Simulation summary

Hf₃Si₃N₈ (space group Pm, monoclinic); PBE; heat of formation -1.15 eV per atom
M'-YTaO₄ (space group P2/c, monoclinic); PBE; heat of formation -3.26 eV per atom; vs experimental value: formation enthalpy -2067 kJ/mol (M' monoclinic, powder, 298 K, oxide melt solution calorimetry with literature oxide enthalpies)
Ba₂SbVO₆ (space group Fm3̄m, cubic); PBEsol; heat of formation -2.39 eV per atom
Fe₃Al (space group Fm3̄m, cubic); PBE (remark: doubtful: it includes the strain energy of another functional's geometry); heat of formation -0.17 eV per atom; vs experimental value: formation enthalpy -78 kJ/mol (assessed experimental data)
CdMnTe₂ (space group P4/mmm, tetragonal); PBEsol (remark: not the ground state); heat of formation -0.06 eV per atom
ZnPb2SnO5 (space group P3m1); rev-vdW-DF2; heat of formation -1.24 eV per atom
VW₂NbS₈ (space group Pmm2, orthorhombic); PBE+D3(BJ); heat of formation -1.01 eV per atom
Sn3Ge3Si2 (space group P3m1); PBE (remark: doubtful: it includes the strain energy of another functional's geometry); heat of formation 0.10 eV per atom
cubic ScN; PET-OMAD-S (machine-learned potential); heat of formation -2.11 eV per atom; vs experimental value: formation enthalpy -284.5 kJ/mol (single crystal, 298 K)
YGaN₂ (space group P4/mmm, tetragonal); PBEsol; heat of formation -0.75 eV per atom
Ni₃Cu₃Sn₂ (space group Pm, monoclinic); PBE; heat of formation -0.08 eV per atom
LuIn₂AlO₆ (space group R3, rhombohedral); r2SCAN; heat of formation -2.64 eV per atom
W₂MoN₃ (space group R3, rhombohedral); PET-MAD-S 1.6 (machine-learned potential); heat of formation -0.19 eV per atom
willemite-II Si3N4 (space group I-43d); PET-MAD-S 1.6+D3(BJ) (machine-learned potential); heat of formation -1.28 eV per atom; vs experimental value: Si3N4 (phase not stated): formation enthalpy -787.8 kJ/mol (298.15 K)
rock-salt LaS (space group Fm3̄m, cubic); PET-MAD-S 1.6 (machine-learned potential); heat of formation -2.45 eV per atom; vs experimental value: formation enthalpy -456 kJ/mol (298 K)
Cd₃Mg₅ (space group Pmm2, orthorhombic); PET-MAD-S 1.6 (machine-learned potential); heat of formation -0.06 eV per atom
MoPtSe₄ (space group P6̄m2, hexagonal); SevenNet-l3i5 (machine-learned potential) (remark: doubtful: it includes the strain energy of another functional's geometry); heat of formation -0.33 eV per atom
PtAuNi₂Si₄ (space group Pm, monoclinic); PBEsol; heat of formation -0.41 eV per atom
BiBa₂NbO₆ (space group P4/mmm, tetragonal); PBE; heat of formation -2.33 eV per atom
PbZnSSe (space group Pmm2, orthorhombic); PET-MAD-S 1.6 (machine-learned potential); heat of formation -0.59 eV per atom
Mg2Ga2O5 (space group P21/m); r2SCAN (remark: doubtful: it includes the strain energy of another functional's geometry); heat of formation -2.47 eV per atom
LuGa₂AlO₆ (space group R3, rhombohedral), R3 order with 23% unlike pairs; PBE; heat of formation -2.53 eV per atom
CdSbS₂Br (space group C2/m, monoclinic); PBE+D3(BJ) (remark: doubtful: it includes the strain energy of another functional's geometry); heat of formation -0.65 eV per atom
ZrHf₂SiO₈ (space group Pm, monoclinic); SevenNet-0+D3(BJ) (machine-learned potential); heat of formation -3.25 eV per atom